Calculated properties

Au1 In2 [Fm-3m, no. 225] was studied in LDA, where its density of states within about 0.2 eV of the Fermi level equals 0.334 states/eV per atom and its mean Fermi velocity equals 12.00 10⁵ m/s. Within r2SCAN, Cu1 S1 Se2 Sn1 Y1 [Cc, no. 9] (ε_biax = +1.2% in the (100) plane) is found to have a calculated smallest direct gap of 1.627 eV. Cd4HgS4Se [R3m] was studied in HSE06, where its lattice constant a equals 4.203 Å, its lattice constant c equals 51.49 Å, its density equals 5.423 g/cm³ and its mean distance to the nearest neighbour equals 2.560 Å. Si4 Ta3 Te4 Zr1 [I4mm, no. 107] (ε_biax = +2.4% in the (001) plane) was studied in rVV10, where its lowest optical phonon at the zone centre (negative if imaginary) equals 65.36 cm⁻¹. Within rVV10, skippenite (Bi₂Se₂Te) [R-3m, no. 166] (ε_biax = +1.5% in the (0001) plane) is found to have a calculated band gap of 0.4 eV. In the lab, unstrained Bi2Se2Te (alloy, R-3m) shows a band gap of 0.25 eV (ARPES at 10-80 K). Ca1 Mg1 Te2 [R-3m, no. 166] (ε_biax = -1.2% in the (0001) plane) was studied in PBEsol, where its energy relative to the unstrained cell equals 2.178 meV/atom and its mean in-plane stress, positive in tension equals -1.037 GPa. Se [P4₂/mnm, no. 136] was studied in HSE06+D3(BJ) (remark: doubtful; without LO-TO splitting), where its top optical phonon equals 384 cm⁻¹. Measurements on Se (P3221) find a highest zone-centre phonon of 237 cm⁻¹ (Raman-active A1 mode). Within r2SCAN, Al2 As1 Ga1 P2 [P3m1, no. 156] ([11-20] axis strained uniaxially by +1%) is found to have a lattice constant a of 3.914 Å, a lattice constant c of 9.566 Å, a density of 3.386 g/cm³, a mean distance to the nearest neighbour of 2.380 Å, a shortest distance from Ga to its first shell of neighbours of 2.387 Å and a longest distance from Ga to its first shell of neighbours of 2.451 Å. Within r2SCAN, Ba2 Ir1 N1 Zn1 [P4/mmm, no. 123] ([110] axis strained uniaxially by +1%) (remark: without LO-TO splitting) is found to have a top optical phonon of 791 cm⁻¹. SrLi6F8 [R-3] was studied in PBEsol, where its energy of formation equals -3.1 eV per atom. Au2 Ba1 Te4 Ti1 [I222, no. 23] was studied in HSE06, where its calculated band gap equals 1.3 eV. Ca1 Mg1 S2 [R-3m, no. 166] was studied in PBEsol (remark: without LO-TO splitting), where its top optical phonon equals 313 cm⁻¹. hexagonal BN ([1-100] axis strained uniaxially by +3.6%) was studied in r2SCAN+rVV10, where its mean transverse strain equals -0.388 %. ordered Ge₂Te₀.₅Se₀.₅S₂ [P1, no. 1] was studied in r2SCAN, where its mean electronic relative permittivity equals 5.110 and its long-wavelength refractive index (mean over directions) equals 2.260. Mg2ZrTiO6 [C2/m] was studied in r2SCAN0, where its calculated band gap equals 4.9 eV. Within r2SCAN, Au2 Ge2 Y1 [I4/mmm, no. 139] (at a pressure of 6 GPa) is found to have a density of states within about 0.2 eV of the Fermi level of 0.220 states/eV per atom. In2 Ni1 Sc2 [Fmmm, no. 69] was studied in r2SCAN+rVV10, where its density of states within about 0.4 eV of the Fermi level equals 0.712 states/eV per atom. Au1 Ba2 O6 Sc1 [Fm-3m, no. 225] was studied in PBEsol, where its lowest optical phonon at the zone centre (negative if imaginary) equals 102.0 cm⁻¹, its mean electronic relative permittivity equals 6.462, its mean lattice thermal conductivity at 300 K equals 5.791 W/(m K), its mean lattice thermal conductivity at 300 K with a single isotope of each element equals 5.808 W/(m K), its long-wavelength refractive index (mean over directions) equals 2.542 and its birefringence (extraordinary less ordinary index) equals 0.000. Within r2SCAN, TiPtSi [F-43m] (at 3 GPa) is found to have a calculated band gap of 1.1 eV. Al1 Cu1 In1 Li1 Te4 [I-4, no. 82] was studied in PBEsol (remark: without LO-TO splitting), where its top optical phonon equals 369 cm⁻¹. ordered PbS₀.₆Se₀.₄ [R-3m, no. 166] was studied in HSE06 (remark: doubtful), where its hole mass (harmonic mean over directions) equals 0.142 m_e. Within rev-vdW-DF2, Lu2 P4 Sc1 Zr1 [P2/m, no. 10] is found to have a density of states within about 0.2 eV of the Fermi level of 0.223 states/eV per atom. Ni2 Pb1 Ti1 [Fm-3m, no. 225] was studied in PBEsol, where its bulk modulus equals 159 GPa. Hf1 Te2 [P6₃mc, no. 186] (at a pressure of 6 GPa) was studied in rev-vdW-DF2, where its lowest optical phonon at the zone centre (negative if imaginary) equals 32.44 cm⁻¹.